Calculated properties

hybrid DFT (HSE06) run on MnMo4 in R-3m (remark: not the ground state; doubtful) finished: volume = 15.4 Å³ per atom
DFT-PBEsol run on CaAg2In in Fm-3m, pressure: 3 GPa finished: volume = 19.9 Å³ per atom
SevenNet-0+D3(BJ) (machine-learned potential) run on CGa4Cl6O in R3m finished: volume = 25.4 Å³ per atom
SevenNet-l3i5 (machine-learned potential) run on Zr2Se in P-3m1 finished: volume = 22.2 Å³ per atom; vs expt.: Zr2Se (Pnnm): volume 19.98 Å³/atom (diffraction)